Calculated properties

According to PBEsol, Co₃NiCu₃ [No. 42] has a magnetic moment of 0.74 μ_B/atom.
At the PET-OMat-S (machine-learned potential) level, a neutral interstitial helium atom (Heᵢ) in Ca₃Au₉Sn₂ [No. 12] (28 atoms per supercell, pure elements as reference) shows a ΔEf of 0.81 eV.
At the PBEsol level, the (110) facet of InNiGe [No. 216] (6.3 Å slab) shows a density of states within about 0.2 eV of the Fermi energy of 0.518 states/eV per atom.
At the r2SCAN+rVV10 level, the (101) facet of TiNi₂Si₃ [No. 139] (7.3 Å slab) shows an E_vac − EF of 4.62 eV.
Experimentally, undoped Sr2SnO4 (Cmce) has an optical gap of 4.6 eV (roughly, at an unstated temperature, by optical absorption). At the HSE06 level, indium incorporated on the tin sublattice (In_Sn) in strontium orthostannate [No. 55] (substituted fraction x = 1/4) shows a theoretical widest band gap in the vicinity of the Fermi level of 3.340 eV, a theoretical E_gap (HOMO-LUMO) of 0.081 eV, a net spin magnetic moment per cell of 1 μB and a maximum spin magnetic moment on a single atom of 0.179 μB.
According to HSE06, niobium incorporated on the zirconium sublattice (Nb_Zr) in ordered Hf₁.₅Zr₀.₅Rh [No. 99] (substituted fraction x = 1/4) has a density of states within about 0.4 eV of the Fermi energy of 0.524 states/eV per atom.
According to PBEsol+DMFT, a 2D sheet of PdGeS₃ [No. 36] (2L) has a largest long-lived d-shell local moment in the paramagnetic state of 0.024 μB and a largest unscreened (instantaneous) d-shell local moment of 0.838 μB.
According to HSE06, a neutral gold interstitial (Auᵢ) in Au₃In [No. 221] (calculated in a cell of 32 atoms) has a density of states within about 0.4 eV of the Fermi energy of 0.255 states/eV per atom.
According to r2SCAN, PtAgF6 [R-3] has a lattice parameter a of 5.091 angstrom and a c lattice constant of 14.64 angstrom.
According to PET-OMat-S (machine-learned potential), MgHfBi [No. 129] has a lowest ω_opt(Γ) (< 0 if imaginary) of 50.95 cm^-1.
At the PBEsol level, a neutral Cu vacancy (12-fold site) in Ag7Cu3 [R-3m] (40-atom cell, Cu-rich) shows a ΔEf of 1.00 eV.
According to r2SCAN+SOC, a neutral silicon vacancy defect (Vac_Si) (4-fold site) in Y₂Ni₄AlSi₃ [No. 115] (calculated in a cell of 30 atoms) has a density of states within about 0.4 eV of the Fermi energy of 0.641 states/eV per atom.